compound	space group	theory	V/N [Å³/atom]	experiment
bismuth oxide (Bi2O3)	Fd-3m, No. 227	DFT-r2SCAN	18.1	Bi2O3 (P-421c): volume 16.88 Å³/atom (diffraction)
aluminum hafnium nitride (Al2HfN3)	P3m1, No. 156	DFT-r2SCAN	10.9	-
In2B	C2/m	DFT-r2SCAN	20.8	-
indium niobium oxide (InNbO3)	C2/m, No. 12	DFT-r2SCAN	16.1	-
Li5AsO	Pna2_1, No. 33	r2SCAN+rVV10	12.7	-
YNi4PSe4	R3, No. 146	r2SCAN+rVV10	19.1	-
scandium silicide (Sc2Si)	P2/c, No. 13	DFT-r2SCAN	20.3	-
titanium platinum phosphide (Ti3PtP2)	Pm, No. 6	r2SCAN+rVV10	15.6	-
antiperovskite Sc3PbB	-	DFT-r2SCAN	20.4	volume 19.75 Å³/atom (diffraction)
La2Zn2BN3	Cmcm, No. 63	DFT-r2SCAN	14.8	-
SiNCl	Pca2_1, No. 29	DFT-r2SCAN	18.1	-
PrZn3WN5	Ima2	DFT-r2SCAN	13.2	-